First-principles data

YAl2 (space group Fd-3m) was studied in DFT-PBEsol, where its bulk modulus B_0 equals 84 GPa. In experiments on YAl2 (Fd-3m), the bulk modulus is 80 GPa.
wurtzite ZnO (space group P63mc) (-2.4% biaxial strain in the (0001) plane) was studied in PET-MAD-S 1.6 (machine-learned potential), where its energy relative to the unstrained structure equals 9.695 meV/atom and its mean biaxial stress (tension positive) equals -5.507 GPa.
ordered In0.5Ga0.5N (space group P-4m2) (+2% biaxial strain in the (110) plane) was studied in HSE06@PBE, where its computed minimum direct band gap equals 1.144 eV. In the lab, In0.5Ga0.5N (alloy, wurtzite, P63mc) shows a band gap of 1.75 eV (film, 295 K, optical absorption).
Within HSE06@PBE, rock-salt CaSe (+2% biaxial strain in the (001) plane) is found to have a computed minimum direct band gap of 4.111 eV. In experiments on unstrained CaSe (Fm-3m), the smallest direct gap is 4.9 eV (at an unstated temperature).